Sr2MoO5 [I4mm]; r²SCAN; formation energy from the elements: -2.71 eV per atom
Cd6MnTe7 [R3m]; MACE-MPA-0 (machine-learned potential); B0: 35 GPa
Ru2CoAl3 [P4/mmm, No. 123]; GGA-PBEsol; lowest optical-branch frequency at the BZ center (negative for an imaginary mode): 133.7 cm⁻¹
Co3AgAl4 [P4/mmm, No. 123], pressurized to 1.5 GPa; HSE12s; atomic volume: 12.3 A^3/atom
La2ScTe [Cmme, No. 67]; r²SCAN; atomic volume: 34.0 A^3/atom
C10H6B2F4N4 [C2/m], at 4 GPa; rVV10; atomic volume: 8.9 A^3/atom [lab value: C10H6B2F4N4 (C2/m) at ambient pressure: volume = 10.73 Å³/atom (150 K, diffraction)]
PtFePdNi [P2/m, No. 10]; r²SCAN; D(E) averaged from about 0.2 eV below to about 0.2 eV above EF: 0.682 states/eV per atom; average electron speed at the Fermi level: 4.128 10⁵ m/s; spin polarization P close to the Fermi level: -57.30 %; GH: 86.30 GPa; Hill-averaged Young's modulus: 227.1 GPa; largest atomic spin magnetic moment: 3.348 μB
InB2P3 [P6_3/m, No. 176]; rVV10; D(E) averaged from about 0.4 eV below to about 0.4 eV above EF: 0.157 states/eV per atom; GH: 26.82 GPa; Hill-averaged Young's modulus: 69.69 GPa; second-order elastic constant C11: 279.9 GPa; second-order elastic constant C12: 108.6 GPa; second-order elastic constant C13: 3.79 GPa
Ge3Se4 [C2/m], +0.8% biaxial strain in the (010) plane; LDA; D(E) averaged from about 0.2 eV below to about 0.2 eV above EF: 0.370 states/eV per atom
Co3PtAl2 [Cm, No. 8]; GGA-PBEsol; average distance from the Pt site to its 12 nearest neighbors: 2.642 angstrom
LiCdCl3 [C2/m, No. 12]; rev-vdW-DF2; electron band mass: 0.48 m_0
Sc4AsS3 [I4/mmm, No. 139]; SOGGA; D(E) averaged from about 0.2 eV below to about 0.2 eV above EF: 0.479 states/eV per atom
Co2Pt3Ni2 [I4mm, No. 107], uniaxial strain ε = -1.2% along [110]; SevenNet-0 (machine-learned potential); E(ε) − E(0): 0.610 meV per atom; uniaxial stress (+ tensile, − compressive): -1.218 GPa
Ca4Bi2O [I4/mmm], +3% biaxial strain in the (100) plane; GGA-PBEsol; computed min. direct gap: 0.844 eV
In6PBi2Sb3 [Cm, No. 8]; GGA-PBEsol; atomic volume: 34.0 A^3/atom
D022 VPt3, biaxially strained by -1.5% in the (100) plane; MACE-MPA-0 (machine-learned potential); E(ε) − E(0): 7.479 meV per atom; average in-plane normal stress (+ tensile, − compressive): -5.528 GPa